Task: estimate the r2SCAN+D3(BJ) result for Sr2CaMoO6 (space group I4/m).
Answer: formation energy per atom -2.97 eV per atom

Task: estimate the SevenNet-l3i5 (machine-learned potential) result for Mg14CdSb (space group P-6m2).
Answer: formation energy per atom -0.04 eV per atom

Task: estimate the GW (G₀W₀@LDA) result for ordered BaSe0.5S0.5 (space group P4/mmm) (+2.4% (001) biaxial strain).
Answer: calculated electronic band gap 3.18 eV

Task: estimate the PBE0@PBE result for silicon dioxide (space group P6222) (-1% (0001) biaxial strain).
Answer: calculated direct band gap 8.359 eV
As measured, unstrained SiO2 (P42/mnm) has an optical gap of 8.75 eV (single crystal, 290 K, optical absorption threshold).

Q: What does PBE+D3(BJ) give for AlB7N6P2 (space group Pm) (pressure: 0.5 GPa)?
A: The lattice parameter a is 4.329 Å, the unit-cell parameter b is 2.563 Å, the lattice constant c is 16.66 Å, the mass density is 2.241 g cm⁻³, the mean nearest-neighbor separation is 1.592 Å and the shortest Al–neighbor distance in the first coordination shell is 2.563 Å.

Task: estimate the PBEsol result for barium dititanate (space group C2) ((100) biaxial strain, ε∥ = -3.6%, ε⊥ = 0).
Answer: conduction-band effective mass 0.84 m_0

Q: What does r2SCAN give for RuNbN2 (space group P3m1) (pressure: 6 GPa)?
A: The density of states within about 0.2 eV of the Fermi energy is 0.369 states/eV per atom and the Fermi-surface average of vF is 5.679 10⁵ m/s.

Q: What does PET-OMat-S (machine-learned potential) give for YAlSc8Ga2N12 (space group C2/m)?
A: The volume per atom is 11.3 Å3/atom.